Relaxed structures from a DFT study of Fe on Mo's site in MoTe2 (P63/mmc)

They can include metastable forms and reference structures, such as a clean host or a free molecule. Learned potentials proposed many of the starting structures, and made any amorphous part.

A periodic cell (FeMo17Te36, charge -2, net moment 2 μB), relaxed in r2SCAN+rVV10 with forces of up to 0.10 eV/Å left:
54
Lattice="10.6266 0 0 5.3133 9.2029 0 0 0 14.1809" pbc="T T T"
Te 5.317 0.993 1.653
Te 5.328 7.146 1.734
Te 8.884 7.191 1.706
Te 12.381 7.186 1.686
Te 3.532 4.085 1.787
Te 7.096 4.1 1.758
Te 1.736 1.046 1.863
Te 8.898 1.056 1.9
Te 10.622 4.048 1.857
Mo 3.674 1.982 3.543
Mo 6.921 2.033 3.542
Fe 10.659 2.049 3.541
Mo 5.331 5.131 3.541
Mo 8.827 5.229 3.541
Mo 12.404 5.239 3.542
Mo 7.12 8.091 3.543
Mo 14.142 8.056 3.543
Mo 10.637 8.209 3.543
Te 1.735 1.044 5.223
Te 8.899 1.057 5.184
Te 10.623 4.047 5.222
Te 3.532 4.086 5.297
Te 7.097 4.099 5.323
Te 5.316 0.993 5.433
Te 5.327 7.144 5.353
Te 8.884 7.191 5.379
Te 12.381 7.186 5.4
Te 3.537 2.044 8.834
Te 7.088 2.046 8.838
Te 10.625 2.045 8.828
Te 5.311 5.11 8.828
Te 8.855 5.11 8.835
Te 12.395 5.109 8.835
Te 7.08 8.181 8.834
Te 10.626 8.184 8.84
Te 14.173 8.184 8.83
Mo 1.766 1.028 10.631
Mo 5.314 1.03 10.635
Mo 8.866 1.027 10.632
Mo 3.547 4.093 10.632
Mo 7.082 4.097 10.633
Mo 10.626 4.088 10.633
Mo 5.314 7.156 10.631
Mo 8.856 7.16 10.631
Mo 12.404 7.161 10.629
Te 3.536 2.045 12.432
Te 7.09 2.046 12.431
Te 10.625 2.044 12.437
Te 5.311 5.112 12.437
Te 8.854 5.111 12.431
Te 12.394 5.11 12.429
Te 7.081 8.181 12.428
Te 10.628 8.178 12.423
Te 14.17 8.182 12.428

A periodic cell (FeMo17Te36, charge -2, net moment 4 μB), relaxed in r2SCAN+rVV10 with forces of up to 0.12 eV/Å left:
54
Lattice="10.6266 0 0 5.3133 9.2029 0 0 0 14.1809" pbc="T T T"
Te 5.323 1.004 1.688
Te 5.322 7.147 1.748
Te 8.878 7.18 1.722
Te 12.384 7.181 1.698
Te 1.759 1.01 1.808
Te 3.524 4.084 1.777
Te 7.091 4.101 1.758
Te 10.614 4.104 1.791
Te 8.904 1.046 1.856
Mo 3.627 2.001 3.542
Mo 6.988 2.048 3.542
Fe 10.633 2.037 3.542
Mo 5.317 5.115 3.542
Mo 8.832 5.194 3.541
Mo 12.396 5.209 3.542
Mo 7.123 8.108 3.543
Mo 14.137 8.088 3.542
Mo 10.638 8.196 3.542
Te 8.903 1.047 5.227
Te 1.756 1.013 5.271
Te 3.523 4.084 5.307
Te 7.092 4.101 5.325
Te 10.614 4.104 5.294
Te 5.322 7.147 5.338
Te 5.321 1.004 5.396
Te 8.879 7.179 5.361
Te 12.385 7.181 5.386
Te 3.539 2.045 8.829
Te 7.087 2.048 8.836
Te 10.628 2.049 8.834
Te 5.308 5.109 8.832
Te 8.856 5.11 8.829
Te 12.394 5.111 8.829
Te 7.082 8.181 8.834
Te 10.624 8.181 8.844
Te 14.173 8.183 8.834
Mo 1.778 1.03 10.631
Mo 5.314 1.034 10.634
Mo 8.861 1.029 10.632
Mo 3.541 4.088 10.632
Mo 7.085 4.095 10.632
Mo 10.629 4.098 10.634
Mo 5.315 7.155 10.633
Mo 8.854 7.154 10.632
Mo 12.406 7.158 10.631
Te 3.539 2.045 12.437
Te 7.088 2.047 12.429
Te 10.628 2.047 12.43
Te 5.308 5.108 12.432
Te 8.854 5.11 12.436
Te 12.395 5.111 12.434
Te 7.083 8.182 12.428
Te 10.626 8.177 12.421
Te 14.172 8.182 12.428

A periodic cell (FeMo17Te36), relaxed in r2SCAN+rVV10:
54
Lattice="10.6266 0 0 5.3133 9.2029 0 0 0 14.1809" pbc="T T T"
Te 5.323 1.044 1.727
Te 5.327 7.106 1.696
Te 8.888 7.171 1.727
Te 12.39 7.183 1.726
Te 3.543 4.097 1.763
Te 7.117 4.107 1.756
Te 10.643 4.108 1.764
Te 1.635 1.047 1.931
Te 9.018 1.055 1.93
Mo 3.584 2.06 3.546
Mo 7.055 2.077 3.544
Fe 10.64 2.331 3.546
Mo 5.325 5.121 3.545
Mo 8.903 5.144 3.545
Mo 12.378 5.15 3.545
Mo 7.065 8.014 3.544
Mo 14.208 8.02 3.543
Mo 10.633 8.222 3.545
Te 1.636 1.044 5.163
Te 9.019 1.054 5.157
Te 3.543 4.097 5.329
Te 7.118 4.106 5.335
Te 10.643 4.111 5.327
Te 5.325 1.044 5.362
Te 5.326 7.107 5.391
Te 8.889 7.173 5.362
Te 12.393 7.186 5.363
Te 3.549 2.045 8.838
Te 7.098 2.045 8.838
Te 10.637 2.046 8.841
Te 5.325 5.109 8.844
Te 8.866 5.114 8.841
Te 12.409 5.115 8.84
Te 7.095 8.184 8.842
Te 10.638 8.188 8.846
Te 14.183 8.183 8.842
Mo 1.786 1.03 10.636
Mo 5.33 1.035 10.634
Mo 8.872 1.03 10.636
Mo 3.556 4.093 10.634
Mo 7.104 4.091 10.634
Mo 10.643 4.095 10.634
Mo 5.332 7.163 10.635
Mo 8.871 7.165 10.635
Mo 12.417 7.165 10.634
Te 3.55 2.047 12.431
Te 7.098 2.045 12.432
Te 10.637 2.047 12.428
Te 5.325 5.109 12.425
Te 8.867 5.113 12.427
Te 12.409 5.114 12.427
Te 7.095 8.183 12.429
Te 10.64 8.186 12.424
Te 14.182 8.182 12.428

A periodic cell (FeMo17Te36, net moment 2 μB), relaxed in r2SCAN+rVV10:
54
Lattice="10.6266 0 0 5.3133 9.2029 0 0 0 14.1809" pbc="T T T"
Te 5.335 1.013 1.702
Te 7.064 4.107 1.727
Te 5.318 7.134 1.725
Te 8.881 7.173 1.716
Te 12.395 7.184 1.7
Te 1.74 1.012 1.83
Te 3.515 4.081 1.772
Te 10.601 4.071 1.832
Te 8.959 1.083 1.897
Mo 3.598 1.996 3.542
Mo 7.004 2.099 3.542
Fe 10.743 2.111 3.542
Mo 5.309 5.111 3.542
Mo 8.773 5.17 3.542
Mo 12.379 5.194 3.543
Mo 7.093 8.081 3.54
Mo 14.174 8.082 3.539
Mo 10.65 8.193 3.541
Te 8.959 1.081 5.186
Te 1.739 1.011 5.254
Te 3.516 4.081 5.314
Te 10.601 4.072 5.252
Te 5.334 1.011 5.38
Te 7.065 4.107 5.356
Te 5.317 7.135 5.355
Te 8.88 7.174 5.366
Te 12.397 7.187 5.381
Te 3.536 2.042 8.836
Te 7.085 2.043 8.837
Te 10.624 2.044 8.838
Te 5.306 5.108 8.841
Te 8.853 5.11 8.838
Te 12.392 5.11 8.836
Te 7.08 8.18 8.839
Te 10.625 8.181 8.845
Te 14.168 8.183 8.837
Mo 1.771 1.025 10.633
Mo 5.315 1.03 10.633
Mo 8.859 1.026 10.633
Mo 3.538 4.089 10.632
Mo 7.085 4.091 10.633
Mo 10.627 4.091 10.632
Mo 5.313 7.161 10.632
Mo 8.855 7.159 10.633
Mo 12.403 7.159 10.633
Te 3.537 2.042 12.43
Te 7.086 2.043 12.428
Te 10.625 2.044 12.427
Te 5.306 5.109 12.424
Te 8.853 5.109 12.426
Te 12.392 5.109 12.429
Te 7.081 8.179 12.427
Te 10.626 8.18 12.421
Te 14.168 8.182 12.428

A periodic cell (FeMo17Te36, net moment 4 μB), relaxed in r2SCAN+rVV10:
54
Lattice="10.6266 0 0 5.3133 9.2029 0 0 0 14.1809" pbc="T T T"
Te 5.296 0.989 1.652
Te 5.32 7.145 1.728
Te 8.876 7.219 1.673
Te 12.383 7.178 1.699
Te 1.771 1.012 1.808
Te 3.541 4.085 1.767
Te 7.11 4.094 1.795
Te 8.891 1.05 1.88
Te 10.613 4.062 1.861
Mo 3.637 2.008 3.543
Mo 6.909 1.982 3.543
Fe 10.734 2.012 3.542
Mo 5.306 5.131 3.543
Mo 12.419 5.205 3.544
Mo 8.847 5.31 3.544
Mo 7.105 8.096 3.542
Mo 14.149 8.083 3.542
Mo 10.626 8.202 3.543
Te 8.892 1.05 5.205
Te 10.612 4.063 5.224
Te 1.771 1.011 5.279
Te 3.541 4.085 5.32
Te 7.111 4.093 5.29
Te 5.296 0.989 5.434
Te 5.32 7.145 5.356
Te 8.876 7.219 5.412
Te 12.386 7.181 5.387
Te 3.535 2.046 8.838
Te 7.084 2.047 8.836
Te 10.622 2.046 8.835
Te 5.311 5.11 8.836
Te 8.853 5.112 8.835
Te 12.393 5.11 8.834
Te 7.078 8.182 8.839
Te 10.626 8.181 8.848
Te 14.168 8.184 8.835
Mo 1.768 1.028 10.631
Mo 5.315 1.033 10.633
Mo 8.858 1.028 10.631
Mo 3.541 4.094 10.631
Mo 7.087 4.094 10.632
Mo 10.628 4.094 10.631
Mo 5.313 7.161 10.631
Mo 8.854 7.16 10.632
Mo 12.405 7.158 10.631
Te 3.536 2.046 12.425
Te 7.086 2.046 12.427
Te 10.623 2.046 12.426
Te 5.31 5.111 12.425
Te 8.854 5.111 12.427
Te 12.393 5.11 12.427
Te 7.078 8.181 12.423
Te 10.627 8.179 12.416
Te 14.168 8.183 12.426

A periodic cell (FeMo17Te36, charge +2), relaxed in r2SCAN+rVV10:
54
Lattice="10.6266 0 0 5.3133 9.2029 0 0 0 14.1809" pbc="T T T"
Te 7.088 4.115 1.749
Te 5.332 7.148 1.75
Te 8.879 7.176 1.732
Te 5.328 1.034 1.778
Te 3.558 4.102 1.755
Te 12.412 7.17 1.769
Te 1.714 1.047 1.864
Te 8.948 1.073 1.857
Te 10.621 4.04 1.864
Fe 10.639 2.056 3.546
Mo 3.558 2.08 3.577
Mo 7.089 2.091 3.577
Mo 5.317 5.111 3.569
Mo 12.441 5.119 3.576
Mo 8.805 5.16 3.575
Mo 7.098 8.116 3.575
Mo 10.628 8.178 3.57
Mo 14.204 8.154 3.578
Te 1.7 1.052 5.268
Te 8.961 1.081 5.273
Te 10.619 4.027 5.264
Te 5.332 1.035 5.364
Te 3.561 4.103 5.391
Te 7.088 4.112 5.395
Te 5.333 7.147 5.394
Te 8.878 7.174 5.409
Te 12.413 7.169 5.374
Te 3.528 2.03 8.814
Te 7.077 2.032 8.814
Te 10.617 2.037 8.816
Te 5.302 5.105 8.82
Te 8.849 5.102 8.813
Te 12.384 5.103 8.813
Te 7.075 8.179 8.816
Te 10.617 8.173 8.818
Te 14.159 8.176 8.813
Mo 1.764 1.021 10.61
Mo 5.31 1.021 10.603
Mo 8.853 1.019 10.606
Mo 3.535 4.085 10.601
Mo 7.083 4.086 10.6
Mo 10.622 4.086 10.604
Mo 5.309 7.16 10.603
Mo 8.85 7.155 10.601
Mo 12.394 7.156 10.602
Te 3.533 2.038 12.399
Te 7.075 2.039 12.397
Te 10.615 2.039 12.399
Te 5.303 5.104 12.389
Te 8.846 5.104 12.395
Te 12.386 5.106 12.396
Te 7.074 8.172 12.397
Te 10.617 8.174 12.393
Te 14.158 8.174 12.398

A periodic cell (FeMo17Te36, charge +2, net moment 2 μB), relaxed in r2SCAN+rVV10 with forces of up to 0.12 eV/Å left:
54
Lattice="10.6266 0 0 5.3133 9.2029 0 0 0 14.1809" pbc="T T T"
Te 5.317 1.014 1.706
Te 3.539 4.09 1.74
Te 7.081 4.103 1.721
Te 5.323 7.137 1.712
Te 8.881 7.175 1.685
Te 12.391 7.172 1.702
Te 1.73 1.02 1.841
Te 10.612 4.067 1.83
Te 8.937 1.06 1.866
Mo 3.593 2.049 3.534
Mo 7.016 2.087 3.534
Fe 10.674 2.093 3.533
Mo 5.314 5.111 3.534
Mo 8.781 5.19 3.534
Mo 12.423 5.165 3.533
Mo 7.099 8.062 3.534
Mo 14.175 8.085 3.533
Mo 10.627 8.184 3.534
Te 1.725 1.025 5.231
Te 8.937 1.064 5.203
Te 10.61 4.074 5.239
Te 3.536 4.094 5.329
Te 7.08 4.107 5.349
Te 5.315 1.018 5.364
Te 5.32 7.141 5.357
Te 8.88 7.179 5.387
Te 12.389 7.176 5.367
Te 3.537 2.042 8.847
Te 7.084 2.043 8.847
Te 10.625 2.043 8.849
Te 8.854 5.111 8.848
Te 12.394 5.11 8.846
Te 7.081 8.181 8.85
Te 14.167 8.181 8.847
Te 5.31 5.111 8.853
Te 10.627 8.182 8.853
Mo 1.772 1.026 10.643
Mo 5.316 1.03 10.641
Mo 8.86 1.027 10.641
Mo 3.542 4.091 10.641
Mo 7.089 4.091 10.64
Mo 10.629 4.091 10.639
Mo 5.315 7.163 10.641
Mo 8.858 7.161 10.641
Mo 12.404 7.159 10.64
Te 3.538 2.043 12.432
Te 7.085 2.042 12.431
Te 10.624 2.044 12.43
Te 5.31 5.109 12.424
Te 8.855 5.109 12.428
Te 12.393 5.109 12.431
Te 7.081 8.18 12.43
Te 10.628 8.18 12.424
Te 14.167 8.18 12.431

A periodic cell (FeMo17Te36, charge -1, net moment 1 μB), relaxed in r2SCAN+rVV10:
54
Lattice="10.6266 0 0 5.3133 9.2029 0 0 0 14.1809" pbc="T T T"
Te 5.33 1.02 1.666
Te 5.33 7.102 1.707
Te 8.883 7.19 1.728
Te 12.397 7.196 1.725
Te 3.536 4.076 1.778
Te 7.119 4.089 1.771
Te 10.639 4.132 1.752
Te 1.656 1.059 1.931
Te 8.992 1.062 1.931
Mo 3.657 2 3.544
Mo 6.992 2.024 3.545
Fe 10.631 2.341 3.545
Mo 5.327 5.112 3.545
Mo 8.896 5.175 3.545
Mo 12.384 5.177 3.545
Mo 7.064 8.032 3.544
Mo 14.214 8.031 3.544
Mo 10.633 8.243 3.545
Te 1.656 1.058 5.16
Te 8.991 1.061 5.159
Te 3.536 4.076 5.311
Te 7.12 4.089 5.318
Te 10.639 4.132 5.337
Te 5.328 1.019 5.423
Te 5.33 7.102 5.382
Te 8.883 7.191 5.362
Te 12.398 7.196 5.364
Te 3.549 2.045 8.836
Te 7.102 2.045 8.837
Te 10.638 2.047 8.837
Te 5.325 5.109 8.84
Te 8.867 5.114 8.841
Te 12.411 5.114 8.839
Te 7.094 8.185 8.838
Te 10.639 8.185 8.845
Te 14.184 8.185 8.837
Mo 1.783 1.029 10.635
Mo 5.329 1.034 10.636
Mo 8.875 1.03 10.635
Mo 3.557 4.091 10.635
Mo 7.101 4.092 10.635
Mo 10.642 4.095 10.635
Mo 5.329 7.161 10.635
Mo 8.868 7.165 10.635
Mo 12.418 7.164 10.634
Te 3.549 2.046 12.435
Te 7.102 2.046 12.434
Te 10.639 2.047 12.434
Te 5.325 5.109 12.43
Te 8.867 5.114 12.429
Te 12.411 5.114 12.43
Te 7.094 8.184 12.431
Te 10.64 8.183 12.425
Te 14.183 8.184 12.431

A periodic cell (FeMo17Te36, charge -1, net moment 3 μB), relaxed in r2SCAN+rVV10 with forces of up to 0.16 eV/Å left:
54
Lattice="10.6266 0 0 5.3133 9.2029 0 0 0 14.1809" pbc="T T T"
Te 5.319 1.006 1.689
Te 7.088 4.108 1.746
Te 5.327 7.153 1.738
Te 8.887 7.178 1.715
Te 12.379 7.175 1.697
Te 3.541 4.095 1.773
Te 1.732 1.04 1.858
Te 8.901 1.05 1.886
Te 10.621 4.045 1.854
Mo 3.631 2.016 3.541
Mo 6.972 2.065 3.542
Fe 10.648 2.058 3.542
Mo 5.328 5.127 3.542
Mo 8.819 5.192 3.542
Mo 12.409 5.201 3.542
Mo 7.124 8.1 3.54
Mo 14.139 8.072 3.54
Mo 10.634 8.194 3.541
Te 1.732 1.039 5.225
Te 8.902 1.049 5.197
Te 10.621 4.045 5.229
Te 3.541 4.095 5.311
Te 7.089 4.108 5.336
Te 5.327 7.152 5.345
Te 5.317 1.005 5.394
Te 8.885 7.179 5.368
Te 12.381 7.177 5.385
Te 3.538 2.045 8.836
Te 7.085 2.045 8.837
Te 10.624 2.044 8.836
Te 5.31 5.111 8.835
Te 8.854 5.111 8.837
Te 12.395 5.109 8.835
Te 7.081 8.18 8.837
Te 10.626 8.182 8.842
Te 14.169 8.181 8.836
Mo 1.773 1.026 10.632
Mo 5.316 1.032 10.633
Mo 8.861 1.027 10.632
Mo 3.544 4.094 10.632
Mo 7.088 4.094 10.633
Mo 10.63 4.093 10.632
Mo 5.317 7.161 10.633
Mo 8.857 7.161 10.633
Mo 12.405 7.158 10.632
Te 3.538 2.045 12.429
Te 7.086 2.045 12.429
Te 10.625 2.043 12.428
Te 5.311 5.111 12.43
Te 8.854 5.11 12.428
Te 12.395 5.109 12.429
Te 7.083 8.181 12.428
Te 10.627 8.18 12.424
Te 14.168 8.181 12.428

A periodic cell (FeMo17Te36, charge -1, net moment 5 μB), relaxed in r2SCAN+rVV10 with forces of up to 0.20 eV/Å left:
54
Lattice="10.6266 0 0 5.3133 9.2029 0 0 0 14.1809" pbc="T T T"
Te 5.297 0.994 1.667
Te 5.318 7.143 1.735
Te 8.866 7.214 1.681
Te 12.387 7.185 1.711
Te 1.795 0.979 1.754
Te 3.527 4.077 1.776
Te 7.111 4.092 1.794
Te 10.6 4.116 1.806
Te 8.898 1.053 1.858
Mo 3.618 1.992 3.543
Mo 6.936 1.984 3.543
Fe 10.718 1.972 3.542
Mo 5.306 5.126 3.543
Mo 12.403 5.202 3.543
Mo 8.854 5.305 3.542
Mo 7.106 8.094 3.544
Mo 14.159 8.102 3.542
Mo 10.618 8.204 3.543
Te 8.9 1.054 5.227
Te 1.796 0.977 5.331
Te 3.527 4.077 5.311
Te 7.112 4.091 5.29
Te 10.601 4.116 5.279
Te 5.298 0.993 5.418
Te 5.318 7.142 5.351
Te 8.868 7.212 5.404
Te 12.39 7.186 5.374
Te 3.536 2.047 8.835
Te 7.085 2.047 8.835
Te 10.625 2.05 8.835
Te 5.31 5.111 8.834
Te 8.853 5.114 8.833
Te 12.394 5.112 8.831
Te 7.078 8.18 8.836
Te 10.624 8.182 8.846
Te 14.169 8.185 8.834
Mo 1.772 1.026 10.63
Mo 5.314 1.033 10.632
Mo 8.859 1.029 10.631
Mo 3.54 4.094 10.631
Mo 7.087 4.095 10.631
Mo 10.628 4.099 10.633
Mo 5.313 7.16 10.631
Mo 8.851 7.159 10.632
Mo 12.405 7.158 10.63
Te 3.537 2.047 12.428
Te 7.087 2.046 12.427
Te 10.625 2.048 12.427
Te 5.31 5.11 12.427
Te 8.852 5.113 12.431
Te 12.395 5.112 12.431
Te 7.078 8.181 12.425
Te 10.627 8.179 12.418
Te 14.169 8.184 12.427

A periodic cell (FeMo17Te36, charge +1, net moment 1 μB), relaxed in r2SCAN+rVV10 with forces of up to 0.17 eV/Å left:
54
Lattice="10.6266 0 0 5.3133 9.2029 0 0 0 14.1809" pbc="T T T"
Te 5.328 1.03 1.715
Te 7.106 4.109 1.745
Te 5.326 7.126 1.702
Te 8.883 7.185 1.71
Te 12.397 7.181 1.724
Te 3.549 4.092 1.751
Te 10.632 4.094 1.792
Te 1.702 1.036 1.872
Te 8.963 1.056 1.875
Mo 3.601 2.053 3.545
Mo 7.046 2.075 3.545
Fe 10.648 2.189 3.545
Mo 5.324 5.119 3.545
Mo 12.408 5.147 3.545
Mo 8.857 5.169 3.545
Mo 7.07 8.057 3.544
Mo 14.21 8.073 3.543
Mo 10.633 8.211 3.545
Te 1.702 1.036 5.219
Te 8.964 1.055 5.213
Te 3.549 4.091 5.339
Te 7.106 4.107 5.345
Te 10.632 4.095 5.297
Te 5.328 1.03 5.375
Te 5.325 7.126 5.386
Te 8.882 7.186 5.38
Te 12.399 7.182 5.364
Te 3.55 2.048 8.838
Te 7.099 2.048 8.838
Te 10.638 2.049 8.843
Te 5.324 5.114 8.848
Te 8.868 5.117 8.841
Te 12.409 5.117 8.84
Te 7.095 8.188 8.842
Te 10.639 8.188 8.848
Te 14.182 8.187 8.841
Mo 1.786 1.032 10.636
Mo 5.329 1.038 10.634
Mo 8.871 1.031 10.635
Mo 3.554 4.095 10.635
Mo 7.104 4.094 10.635
Mo 10.643 4.098 10.634
Mo 5.329 7.169 10.635
Mo 8.869 7.166 10.635
Mo 12.417 7.165 10.634
Te 3.551 2.049 12.432
Te 7.099 2.048 12.432
Te 10.637 2.05 12.426
Te 5.324 5.114 12.422
Te 8.869 5.116 12.427
Te 12.408 5.116 12.428
Te 7.096 8.187 12.43
Te 10.64 8.187 12.422
Te 14.181 8.187 12.43

A periodic cell (FeMo37Te76, charge -2, net moment 4 μB), relaxed in r2SCAN+rVV10:
114
Lattice="-12.3977 -9.2029 0 -14.1688 6.1353 0 -7.0844 0 -14.1809" pbc="T T T"
Te -28.313 -2.063 -12.454
Te -10.652 -2.052 -12.458
Te -21.253 -1.999 -12.453
Te -17.71 -2.012 -12.455
Te -12.402 1.007 -12.461
Te -17.677 4.08 -12.457
Te -17.716 -8.196 -12.363
Te -26.549 -5.12 -12.421
Te -23.009 -5.105 -12.429
Te -19.49 -5.073 -12.386
Te -15.958 -5.119 -12.421
Te -24.782 -2.041 -12.429
Te -14.176 -2.049 -12.417
Te -26.577 1.012 -12.427
Te -23.034 1.043 -12.428
Te -19.474 1.04 -12.421
Te -15.927 1.029 -12.437
Te -21.25 4.089 -12.433
Te -8.814 1.036 -12.329
Fe -19.48 -7.175 -10.636
Mo -15.851 -7.17 -10.637
Mo -28.329 -4.092 -10.636
Mo -24.78 -4.084 -10.636
Mo -14.173 -4.1 -10.634
Mo -21.298 -3.989 -10.637
Mo -17.676 -3.998 -10.635
Mo -8.896 -1.119 -10.636
Mo -26.56 -1.042 -10.635
Mo -23.013 -0.995 -10.636
Mo -19.474 -1.013 -10.636
Mo -15.951 -1.001 -10.636
Mo -12.391 -1.015 -10.635
Mo -14.15 2.022 -10.635
Mo -24.819 2.058 -10.635
Mo -21.255 2.055 -10.635
Mo -17.678 2.058 -10.636
Mo -10.715 2.053 -10.636
Mo -19.431 5.015 -10.637
Te -17.715 -8.197 -8.908
Te -19.49 -5.072 -8.886
Te -14.176 -2.049 -8.852
Te -19.473 1.038 -8.851
Te -8.813 1.037 -8.943
Te -14.151 4.085 -8.851
Te -23.009 -5.105 -8.844
Te -15.959 -5.12 -8.85
Te -12.406 -5.124 -8.842
Te -28.316 -2.062 -8.819
Te -10.651 -2.052 -8.814
Te -24.78 -2.042 -8.842
Te -21.251 -2.001 -8.82
Te -17.71 -2.012 -8.816
Te -23.033 1.042 -8.842
Te -15.927 1.028 -8.835
Te -12.401 1.007 -8.811
Te -21.248 4.09 -8.839
Te -17.679 4.079 -8.814
Te -17.711 -4.09 -5.352
Te -19.48 -7.156 -5.347
Te -15.941 -7.157 -5.349
Te -12.396 -7.156 -5.341
Te -24.796 -4.089 -5.344
Te -21.253 -4.087 -5.35
Te -14.17 -4.09 -5.343
Te -10.628 -4.091 -5.341
Te -23.027 -1.022 -5.341
Te -19.483 -1.021 -5.344
Te -15.937 -1.022 -5.341
Te -12.398 -1.026 -5.341
Te -8.855 -1.021 -5.346
Te -5.311 -1.021 -5.346
Te -21.257 2.042 -5.342
Te -17.712 2.045 -5.342
Te -14.168 2.048 -5.342
Te -10.622 2.046 -5.348
Te -15.937 5.112 -5.341
Mo -19.48 -5.108 -3.551
Mo -14.17 -8.179 -3.547
Mo -23.025 -5.111 -3.546
Mo -15.942 -5.112 -3.545
Mo -12.399 -5.11 -3.542
Mo -8.86 -5.116 -3.542
Mo -24.795 -2.046 -3.542
Mo -21.256 -2.043 -3.544
Mo -17.712 -2.047 -3.547
Mo -14.17 -2.047 -3.541
Mo -10.626 -2.045 -3.544
Mo -7.084 -2.046 -3.547
Mo -19.483 1.023 -3.544
Mo -15.94 1.024 -3.544
Mo -12.396 1.023 -3.548
Mo -8.853 1.023 -3.547
Mo -5.311 1.024 -3.547
Mo -17.711 4.091 -3.544
Mo -14.167 4.091 -3.541
Te -10.625 2.045 -1.75
Te -7.082 2.049 -1.751
Te -15.937 -7.157 -1.746
Te -12.397 -7.157 -1.745
Te -24.793 -4.089 -1.741
Te -21.25 -4.091 -1.75
Te -17.711 -4.089 -1.747
Te -14.168 -4.092 -1.739
Te -10.629 -4.09 -1.738
Te -7.086 -4.091 -1.746
Te -23.028 -1.026 -1.738
Te -19.481 -1.022 -1.748
Te -15.942 -1.022 -1.746
Te -12.396 -1.021 -1.746
Te -8.852 -1.022 -1.749
Te -5.315 -1.022 -1.749
Te -17.711 2.046 -1.747
Te -14.166 2.044 -1.745
Te -15.939 5.117 -1.744

A periodic cell (FeMo37Te76, net moment 2 μB), relaxed in r2SCAN+rVV10:
114
Lattice="-12.3977 -9.2029 0 -14.1688 6.1353 0 -7.0844 0 -14.1809" pbc="T T T"
Te -23.048 -5.094 -12.456
Te -28.319 -2.062 -12.459
Te -21.253 -2.02 -12.455
Te -17.71 -2.026 -12.462
Te -10.625 -2.037 -12.45
Te -12.384 1.022 -12.455
Te -21.251 4.065 -12.457
Te -17.693 4.076 -12.455
Te -17.732 -8.192 -12.351
Te -26.57 -5.124 -12.424
Te -19.503 -5.118 -12.355
Te -15.948 -5.121 -12.421
Te -24.796 -2.039 -12.425
Te -14.157 -2.042 -12.419
Te -26.568 1.024 -12.437
Te -23.035 1.029 -12.432
Te -19.478 1.021 -12.422
Te -15.93 1.016 -12.431
Te -8.754 1.085 -12.286
Mo -15.879 -7.194 -10.638
Fe -19.36 -7.079 -10.637
Mo -28.344 -4.086 -10.636
Mo -24.799 -4.092 -10.637
Mo -14.16 -4.095 -10.636
Mo -21.344 -4.03 -10.638
Mo -17.707 -4.022 -10.638
Mo -8.841 -1.107 -10.635
Mo -26.578 -1.023 -10.637
Mo -23.011 -1.01 -10.637
Mo -19.47 -1.037 -10.637
Mo -15.951 -1.028 -10.635
Mo -12.372 -1.004 -10.634
Mo -21.26 2.045 -10.636
Mo -17.692 2.05 -10.636
Mo -14.151 2.022 -10.635
Mo -24.81 2.055 -10.636
Mo -10.695 2.1 -10.634
Mo -19.476 5.006 -10.637
Te -8.752 1.084 -8.985
Te -17.732 -8.192 -8.925
Te -19.503 -5.118 -8.922
Te -15.949 -5.121 -8.854
Te -14.158 -2.043 -8.851
Te -19.477 1.019 -8.851
Te -23.047 -5.091 -8.817
Te -12.399 -5.112 -8.835
Te -28.321 -2.061 -8.816
Te -24.796 -2.039 -8.848
Te -21.254 -2.021 -8.821
Te -17.712 -2.028 -8.811
Te -10.624 -2.039 -8.82
Te -23.033 1.027 -8.84
Te -15.931 1.016 -8.839
Te -12.385 1.02 -8.813
Te -21.249 4.063 -8.815
Te -17.694 4.076 -8.817
Te -14.172 4.081 -8.848
Te -19.479 -7.158 -5.339
Te -15.943 -7.158 -5.344
Te -12.397 -7.158 -5.345
Te -24.798 -4.09 -5.341
Te -21.252 -4.089 -5.342
Te -17.713 -4.092 -5.345
Te -14.172 -4.089 -5.344
Te -10.626 -4.09 -5.343
Te -23.025 -1.022 -5.342
Te -19.483 -1.02 -5.342
Te -15.939 -1.022 -5.342
Te -12.397 -1.025 -5.342
Te -8.853 -1.017 -5.343
Te -5.311 -1.019 -5.341
Te -21.256 2.043 -5.34
Te -17.712 2.046 -5.341
Te -14.169 2.047 -5.342
Te -10.619 2.043 -5.346
Te -15.939 5.111 -5.34
Mo -14.168 -8.178 -3.549
Mo -23.025 -5.114 -3.547
Mo -19.482 -5.113 -3.544
Mo -15.941 -5.113 -3.546
Mo -12.399 -5.113 -3.549
Mo -8.859 -5.115 -3.542
Mo -24.797 -2.045 -3.546
Mo -21.255 -2.044 -3.545
Mo -17.712 -2.045 -3.547
Mo -14.17 -2.045 -3.544
Mo -10.625 -2.046 -3.546
Mo -7.085 -2.045 -3.547
Mo -19.483 1.024 -3.544
Mo -15.94 1.023 -3.546
Mo -12.395 1.024 -3.549
Mo -8.853 1.024 -3.542
Mo -5.312 1.024 -3.541
Mo -17.711 4.092 -3.543
Mo -14.17 4.091 -3.542
Te -12.397 -7.157 -1.751
Te -21.254 -4.09 -1.75
Te -12.396 -1.02 -1.752
Te -15.934 -7.157 -1.746
Te -24.794 -4.089 -1.747
Te -17.711 -4.089 -1.749
Te -14.166 -4.092 -1.749
Te -10.63 -4.091 -1.746
Te -7.085 -4.09 -1.747
Te -23.028 -1.026 -1.744
Te -19.482 -1.022 -1.749
Te -15.941 -1.022 -1.748
Te -8.853 -1.023 -1.749
Te -5.314 -1.023 -1.747
Te -17.71 2.046 -1.748
Te -14.167 2.043 -1.749
Te -10.627 2.045 -1.749
Te -7.083 2.046 -1.744
Te -15.939 5.119 -1.745
